Q: What does DFT (r2SCAN) give for Sc2TlRbSe4 (P-6m2, #187) (using the RbTlSc2S4 cell parameters)?
A: The computed band gap is 1.06 eV.

Task: estimate the DFT-PBEsol result for ZrGe4SiN8 (I-4, #82).
Answer: computed band gap 1.85 eV

Q: What does r2SCAN+rVV10 give for Al4PtCo2 (Imm2, #44)?
A: The computed band gap is 0.00 eV.

Q: What does r2SCAN+rVV10 give for CrSiO3 (Pmma) (on the lattice of ZnSiO3)?
A: The computed band gap is 1.36 eV.

Task: estimate the DFT (r2SCAN) result for Li2C2N2SeS (Pm).
Answer: computed band gap 4.48 eV

Task: estimate the DFT-PBEsol result for GaYSc3N5 (Imm2, #44).
Answer: computed band gap 0.38 eV

Task: estimate the DFT-PBEsol result for ordered Ga2CS0.5Te0.25Se0.25 (Imm2, #44).
Answer: computed band gap 0.00 eV

Task: estimate the GW (G₀W₀@r2SCAN) result for ordered Ga0.25Al0.75P (Pmm2, #25) (biaxial ε_∥ = +1.5%, (100) plane).
Answer: computed band gap 2.39 eV

Q: What does DFT-PBEsol give for Hf2Ti2IrCu (P4/mmm) (-1.2% biaxial strain in the (001) plane)?
A: The computed band gap is 0.00 eV.

Q: What does B1WC give for Ag2Te (Cmcm, #63)?
A: The computed band gap is 1.02 eV.
Experiment gives Ag2Te (P21/c) a band gap of 0.06 eV.

Task: estimate the r2SCAN-L result for CsB3S5 (P1, #1).
Answer: computed band gap 2.64 eV

Q: What does HSEsol give for Ga5Cd3Mg (Fmm2, #42) (+1.2% shear, axes [100] and [001])?
A: The computed band gap is 0.00 eV.